DFT results

MS2 predicts that a free-standing 2D crystal of cobalt ditelluride (+2% in-plane biaxial strain) has a near-Fermi-level density of states (DOS, window half-width ≈ 0.2 eV) of 0.738 states/eV per atom.

PBEsol gives manganese tungsten antimonide (Mn3WSb4) in P2/m, No. 10 a near-Fermi-level density of states (DOS, window half-width ≈ 0.2 eV) of 0.870 states/eV per atom, a spin polarisation in the vicinity of the Fermi level of -29.23 % and a highest spin magnetic moment among all atomic sites of 2.854 μ_B.

r2SCAN predicts that TiF in F-43m (at 10 GPa) has a near-Fermi-level density of states (DOS, window half-width ≈ 0.2 eV) of 1.203 states/eV per atom and a ⟨v_F⟩ of 2.312 10⁵ m/s.

PBE gives TiWN in Cmmm a near-Fermi-level density of states (DOS, window half-width ≈ 0.2 eV) of 0.635 states/eV per atom.

WC predicts that AsTe in Fm-3m, No. 225 (+1.6% axial strain in the [111] direction) (remark: doubtful) has a near-Fermi-level density of states (DOS, window half-width ≈ 0.2 eV) of 0.579 states/eV per atom and a ⟨v_F⟩ of 14.27 10⁵ m/s.

rev-vdW-DF2 predicts that Hg2Sb2Te5 in P-3m1 (remark: doubtful) has a near-Fermi-level density of states (DOS, window half-width ≈ 0.2 eV) of 0.247 states/eV per atom.

PBE gives intermetallic RuMnPtNi in Pmmm, No. 47 a near-Fermi-level density of states (DOS, window half-width ≈ 0.2 eV) of 1.199 states/eV per atom, a ⟨v_F⟩ of 2.866 10⁵ m/s, a spin polarisation in the vicinity of the Fermi level of 31.41 % and a highest spin magnetic moment among all atomic sites of 3.137 μ_B.

r2SCAN+rVV10 predicts that intermetallic Mn6GaBi in P-6m2, No. 187 has a near-Fermi-level density of states (DOS, window half-width ≈ 0.2 eV) of 0.703 states/eV per atom, a spin polarisation in the vicinity of the Fermi level of -26.25 % and a highest spin magnetic moment among all atomic sites of 3.265 μ_B.

LDA gives intermetallic Mo2Ir in Fm-3m, No. 225 (at the lattice parameters of Mo2Co) a near-Fermi-level density of states (DOS, window half-width ≈ 0.2 eV) of 0.745 states/eV per atom and a ⟨v_F⟩ of 4.928 10⁵ m/s.

PBE gives Hf2CN in P4/mmm, No. 123 a near-Fermi-level density of states (DOS, window half-width ≈ 0.2 eV) of 0.222 states/eV per atom, a ⟨v_F⟩ of 8.949 10⁵ m/s, a G_VRH of 192.2 GPa, an E_Hill of 459.3 GPa, a C11 of 500.7 GPa and a C12 of 147.5 GPa.

PBEsol predicts that BaIrAgIn2 in I4mm (-0.5% uniaxial strain along [110]) has a near-Fermi-level density of states (DOS, window half-width ≈ 0.2 eV) of 0.577 states/eV per atom, an elastic strain energy of 0.109 meV/atom and a σ (uniaxial, tension positive) of -0.197 GPa.

WC gives AlBNSb in P3m1, No. 156 (5 GPa) a near-Fermi-level density of states (DOS, window half-width ≈ 0.2 eV) of 0.105 states/eV per atom.

r2SCAN gives CsCl-type CoGa (+0.8% axial strain in the [111] direction) a near-Fermi-level density of states (DOS, window half-width ≈ 0.2 eV) of 0.520 states/eV per atom, a ⟨v_F⟩ of 2.606 10⁵ m/s, an elastic strain energy of 0.059 meV/atom and a σ (uniaxial, tension positive) of 2.334 GPa.

PBE predicts that NiAs-type molybdenum mononitride in P63/mmc, No. 194 (-2.4% axial strain in the [0001] direction) has a near-Fermi-level density of states (DOS, window half-width ≈ 0.2 eV) of 0.460 states/eV per atom, a ⟨v_F⟩ of 6.808 10⁵ m/s, an elastic strain energy of 12.12 meV/atom and a σ (uniaxial, tension positive) of -16.23 GPa.

PBE gives copper gallium sulfide in P3m1, No. 156 (under biaxial strain of -1% in the (10-10) plane) (remark: doubtful: the average over energy may be far from the value at the Fermi level itself, and can even change the other way) a near-Fermi-level density of states (DOS, window half-width ≈ 0.2 eV) of 0.129 states/eV per atom.

PBE predicts that Ru2N in R-3m (+1.8% shear strain between [0001] and [1-100]) has a near-Fermi-level density of states (DOS, window half-width ≈ 0.2 eV) of 1.089 states/eV per atom, a ⟨v_F⟩ of 4.245 10⁵ m/s, an elastic strain energy of 0.453 meV/atom and a shear component of the stress tensor of 0.723 GPa.

PBEsol predicts that potassium cadmium iodide (KCdI3) in Pm-3m, No. 221 has a near-Fermi-level density of states (DOS, window half-width ≈ 0.2 eV) of 0.332 states/eV per atom.

PBEsol gives zirconium titanium niobium nitride (ZrTiNbN3) in P3m1, No. 156 (shear strain of +5.4% between the [11-20] and [0001] directions) a near-Fermi-level density of states (DOS, window half-width ≈ 0.2 eV) of 0.398 states/eV per atom, an elastic strain energy of 20.03 meV/atom and a shear component of the stress tensor of 11.55 GPa.

r2SCAN predicts that A15 V3Ge (under biaxial strain of -1.5% in the (001) plane) has a near-Fermi-level density of states (DOS, window half-width ≈ 0.2 eV) of 1.268 states/eV per atom, an elastic strain energy of 4.850 meV/atom and a mean in-plane stress σ_∥ (positive = tensile) of -4.786 GPa.

LDA gives ordered Sn0.25Ge0.75 in P3m1, No. 156 a near-Fermi-level density of states (DOS, window half-width ≈ 0.2 eV) of 0.090 states/eV per atom.

PBEsol predicts that intermetallic CaMnBi2 in P4/nmm, No. 129 (shear strain of +4.5% between the [110] and [001] directions) (remark: not the ground state) has a near-Fermi-level density of states (DOS, window half-width ≈ 0.2 eV) of 0.675 states/eV per atom, a spin polarisation in the vicinity of the Fermi level of -16.96 % and a highest spin magnetic moment among all atomic sites of 3.634 μ_B. Measurements on unstrained CaMnBi2 (P4/nmm) find an ordered moment of 3.68 μB (single crystal, for Mn, 50 K, single-crystal neutron diffraction).

LDA gives tetragonal CuZr2 a near-Fermi-level density of states (DOS, window half-width ≈ 0.2 eV) of 0.578 states/eV per atom and a ⟨v_F⟩ of 4.229 10⁵ m/s.

LDA predicts that Cr2O3S3 in Cmm2, No. 35 (at the lattice parameters of Mo2O3S3) (remark: doubtful) has a near-Fermi-level density of states (DOS, window half-width ≈ 0.2 eV) of 0.178 states/eV per atom.

rVV10 predicts that PtOTe in P3m1, No. 156 (remark: doubtful) has a near-Fermi-level density of states (DOS, window half-width ≈ 0.2 eV) of 0.106 states/eV per atom.

PBE gives manganese palladium germanide (MnPdGe) in P-62m, No. 189 (at the lattice parameters of TiPdGe) a near-Fermi-level density of states (DOS, window half-width ≈ 0.2 eV) of 0.448 states/eV per atom, a spin polarisation in the vicinity of the Fermi level of -42.55 % and a highest spin magnetic moment among all atomic sites of 3.422 μ_B.

vdW-DF-cx gives tantalum tungsten chromium carbide (TaWCrC) in P-3m1, No. 164 (-2.4% axial strain in the [0001] direction) a near-Fermi-level density of states (DOS, window half-width ≈ 0.2 eV) of 0.756 states/eV per atom.

PBE predicts that hafnium tantalum carbide (HfTa3C4) in Pm-3m, No. 221 (at the lattice parameters of Ta3NbC4) has a near-Fermi-level density of states (DOS, window half-width ≈ 0.2 eV) of 0.272 states/eV per atom.

PBE predicts that RbSbRu2O6 in P4/mmm, No. 123 has a near-Fermi-level density of states (DOS, window half-width ≈ 0.2 eV) of 0.447 states/eV per atom.

PBE predicts that tin tungsten selenide (SnWSe5) in I4mm, No. 107 has a near-Fermi-level density of states (DOS, window half-width ≈ 0.2 eV) of 0.432 states/eV per atom.

LDA predicts that intermetallic CoTaAg2 in Imm2, No. 44 (3 GPa) has a near-Fermi-level density of states (DOS, window half-width ≈ 0.2 eV) of 0.573 states/eV per atom and a ⟨v_F⟩ of 2.197 10⁵ m/s.

PBEsol gives cubic double perovskite strontium chromium rhenium oxide ((110) in-plane biaxial strain of +2.4%, no out-of-plane cell relaxation) (remark: doubtful) a near-Fermi-level density of states (DOS, window half-width ≈ 0.2 eV) of 0.573 states/eV per atom, an elastic strain energy of 17.06 meV/atom and a mean in-plane stress σ_∥ (positive = tensile) of 9.766 GPa.

r2SCAN gives intermetallic LiSc2Ga2 in P4/mbm, No. 127 (under biaxial strain of +2.4% in the (100) plane) (remark: doubtful: the k-mesh, or the interpolation on it, may be too coarse) a near-Fermi-level density of states (DOS, window half-width ≈ 0.2 eV) of 0.715 states/eV per atom.